{"compound": "zinc-blende ZnS", "space_group": "F-43m", "system": "-0.8% uniaxial strain along [001]", "method": "DFT (PBE)", "remark": "without LO-TO splitting", "ω_max(Γ) [cm^-1]": 262, "observed": "unstrained ZnS (F-43m): highest zone-centre phonon 277 cm⁻¹ (Raman scattering at room temperature)"}
{"compound": "C40 VSi2", "space_group": "P6_422", "system": "-4.5% biaxial strain in the (10-10) plane", "method": "r2SCAN meta-GGA", "c-axis lattice parameter [Å]": 6.037, "calculated density [g/cm³]": 5.102, "mean nearest-neighbor separation [Å]": 2.379, "shortest center-to-vertex distance in the V coordination polyhedron [Å]": 2.395, "longest V–neighbour distance in the first coordination sphere [Å]": 2.716, "out-of-plane strain normal to (10-10) [%]": 1.992, "observed": "unstrained VSi2 (hexagonal, CrSi2 type, P6222): a = 4.562, c = 6.359 Å; unstrained VSi2 (hexagonal, P6222): density 4.7 g/cm³"}
{"compound": "PdNi3", "space_group": "R-3m", "method": "WC", "magnetic moment per atom [μ_B/atom]": 0.58, "observed": "Ni0.75Pd0.25 (alloy, Fm-3m): saturation moment per atom 0.59 μB"}
{"compound": "WMoSe3Te", "space_group": "P3m1", "system": "+2% biaxial strain in the (0001) plane", "method": "r2SCAN meta-GGA", "remark": "doubtful: the gap is so narrow that the bands may be crossed or inverted", "computed minimum direct energy gap [eV]": 0.603}
{"compound": "SrPbTi2O6", "space_group": "P4/mmm", "system": "-3% uniaxial strain along [001]", "method": "PET-MAD-S 1.6 (machine-learned potential)", "strain energy [meV/atom]": 10.00, "σ_uniaxial (tensile > 0) [GPa]": -9.236}
{"compound": "GeSiC2", "space_group": "P-6m2", "system": "P-6m2 order with 0% unlike pairs", "method": "rev-vdW-DF2", "cell volume per atom [Å3/atom]": 15.0}
{"compound": "Pd2Se3S", "space_group": "P21", "method": "rev-vdW-DF2", "a [Å]": 5.779, "b [Å]": 5.875, "c-axis lattice parameter [Å]": 7.373, "calculated density [g/cm³]": 6.394, "mean nearest-neighbor separation [Å]": 2.357, "conventional unit-cell parameter β [°]": 90.42}
{"compound": "Ge3SSeTe", "space_group": "P3m1", "method": "r2SCAN meta-GGA", "computed electronic band gap [eV]": 0.58}
{"compound": "KNaMg2As2", "space_group": "P4mm", "system": "+3% biaxial strain in the (100) plane", "method": "DFT (PBE)", "hole effective mass (harmonic mean over directions) [mₑ]": 0.255, "strain energy [meV/atom]": 8.269, "average in-plane stress (tensile positive) [GPa]": 1.634}
{"compound": "MgCdZn2O4", "space_group": "Pm", "method": "DFT (PBE)", "a [Å]": 5.427, "b [Å]": 3.362, "c-axis lattice parameter [Å]": 5.880, "calculated density [g/cm³]": 5.131, "mean nearest-neighbor separation [Å]": 2.019, "conventional unit-cell parameter β [°]": 90.22}
{"compound": "rhombohedral BaTiO3", "space_group": "R3m", "system": "+3% biaxial strain in the (0001) plane", "method": "PBE0", "computed electronic band gap [eV]": 4.71, "observed": "unstrained BaTiO3 (phase not stated): band gap 3.41 eV (polycrystal, thermal gap extrapolated to 0 K from high-temperature redox enthalpies, high-temperature equilibrium conductivity)"}
{"compound": "TaW5CN5", "space_group": "P3m1", "method": "r2SCAN meta-GGA", "electronic DOS in a window of about ±0.4 eV centered on the Fermi energy [states/eV per atom]": 0.364}